Computed values

tungsten carbide (WC) in No. 160, -2.4% biaxial strain in the (0001) plane / rev-vdW-DF2 / volume 10.1 Å³/atom; vs experimental value: unstrained WC (P-6m2): volume = 10.38 Å³/atom (300 K, diffraction)
spinel nickel germanate / PBE+U / volume 10.3 Å³/atom
Hg2TeS in No. 115 / Stillinger-Weber (force field) / volume 29.1 Å³/atom
Y2ScIn3N6 in No. 5, +0.8% uniaxial strain along [001] / DFT-PBEsol / volume 13.0 Å³/atom
Al4C2Sn in R3m / PET-MAD-S 1.6 (machine-learned potential) / volume 15.1 Å³/atom
In4Sb3P in No. 215 / DFT (r2SCAN) / volume 32.7 Å³/atom
arsenic trioxide (As2O3) in No. 164 / PW91 / volume 12.2 Å³/atom; vs experimental value: As2O3 (P21/c): volume = 15.41 Å³/atom (diffraction)
YMn2Al3 in No. 191 / DFT (LDA) / volume 16.0 Å³/atom
SrMnPb2 in No. 139 / MACE-MPA-0 (machine-learned potential) (remark: not the ground state) / volume 30.7 Å³/atom
B2 RuTi in No. 221 / DFT-PBE / volume 14.6 Å³/atom; vs experimental value: volume = 14.42 Å³/atom (diffraction)
SnMgO2 in No. 99 / r2SCAN+D3(BJ) / volume 17.2 Å³/atom
Cd2WMoO8 in No. 3, -2.4% uniaxial strain along [001] / MACE-MPA-0 (machine-learned potential) / volume 13.2 Å³/atom